formula & space group & system & functional & remark & formation enthalpy [eV atom⁻¹] & observed \\
\hline
C$_2$GePb$_2$ & #160 & - & MS2 & doubtful: it includes the strain energy of another functional's geometry & 0.89 & - \\
SnSi2O6 & C2 & - & DFT (PBE) & - & -2.19 & - \\
AgAl$_3$ & #12 & starting from the P-1 structure & DFT (PBE) & - & -0.01 & - \\
ordered Mg$_{0.25}$Hg$_{0.75}$Se$_{0.125}$S$_{0.125}$Te$_{0.75}$ & #160 & - & DFT-LDA & doubtful: it includes the strain energy of another functional's geometry & -0.33 & - \\
FNa$_2$Te$_2$Y & #65 & - & WC & - & -1.71 & - \\
LaNbO$_6$Pb$_2$ & #25 & - & rVV10 & - & -2.36 & - \\
Ba$_2$O$_9$Ru$_3$Sr & #123 & - & MACE-MPA-0 (machine-learned potential) & - & -1.87 & - \\
Zr2WHfSi4 & Pm & - & r2SCAN meta-GGA & - & -0.64 & - \\
Hf$_2$PtSn$_2$Te$_{10}$ & #156 & - & DFT-LDA & - & -0.43 & - \\
ordered Hf$_{0.5}$Ti$_{0.5}$O$_2$ & #115 & - & PW91 & doubtful: it includes the strain energy of another functional's geometry & -3.17 & HfTiO4 (orthorhombic alpha-PbO2 type, disordered, Pbcn): formation enthalpy = -2034 kJ/mol (powder, 298 K, oxide-melt solution calorimetry with tabulated oxide enthalpies) \\
FeLa$_2$O$_6$Sc & #123 & - & r2SCAN meta-GGA & doubtful: it includes the strain energy of another functional's geometry & -3.12 & - \\
AlLaO$_6$SnTi & #216 & - & SCAN & - & -3.07 & - \\
CMoTi & #156 & - & MS2 & doubtful: it includes the strain energy of another functional's geometry & -0.44 & - \\
LiSi & #227 & - & r2SCAN meta-GGA & - & 0.13 & LiSi (I41/a): formation enthalpy = -37 kJ/mol (at 298 K, from hydrogen sorption equilibria) \\
W6CdSiSe6 & P-6 & - & DFT (PBE) & - & -0.02 & - \\
AgAl & #187 & - & PW91 & doubtful: it includes the strain energy of another functional's geometry & -0.04 & - \\
NbS$_2$Se$_2$Sn & #156 & - & PBE+D3(BJ) & - & -0.56 & - \\
W2Mn3Si & P63/mmc & spins ferromagnetic & AM05 & - & -0.31 & - \\
TiPt3SSe7 & P3m1 & - & PET-OMat-S (machine-learned potential) & doubtful: it includes the strain energy of another functional's geometry & -0.56 & - \\
AgAl$_5$Cu$_4$ & #12 & - & PBEsol+D3 & doubtful: it includes the strain energy of another functional's geometry & -0.20 & - \\
HfN$_8$Si$_5$ & #82 & - & DFT-LDA & doubtful: it includes the strain energy of another functional's geometry & -1.29 & - \\
LuO$_8$Ta$_2$Y & #3 & - & MACE-MPA-0 (machine-learned potential) & - & -3.45 & - \\
W4TiCN4 & P3m1 & - & SevenNet-l3i5 (machine-learned potential) & - & -0.40 & - \\
OSn & #64 & - & DFT-LDA & doubtful: it includes the strain energy of another functional's geometry & -1.24 & OSn (P4/nmm): formation enthalpy = -280.7 kJ/mol (298 K) \\
Hf3NbN4 & R-3m & - & rVV10 & doubtful: it includes the strain energy of another functional's geometry & -1.59 & - \\
SnMoS4 & P-6m2 & - & DFT-LDA & - & -0.56 & - \\
SrRuNO2 & P4/mmm & - & AM05 & doubtful & -1.36 & - \\
C$_3$GeSn$_4$ & #115 & - & r2SCAN meta-GGA & doubtful: it includes the strain energy of another functional's geometry & 0.70 & - \\
BrCsGeI$_2$ & #123 & - & DFT (PBEsol) & - & -1.11 & - \\
ordered In$_{0.75}$Al$_{0.25}$S & #121 & - & DFT-LDA & - & -0.72 & - \\
CdMgO$_3$Zn & #44 & - & DFT (PBEsol) & - & -1.73 & - \\
BiNaO$_3$ & #167 & - & WC & doubtful: it includes the strain energy of another functional's geometry & -1.13 & - \\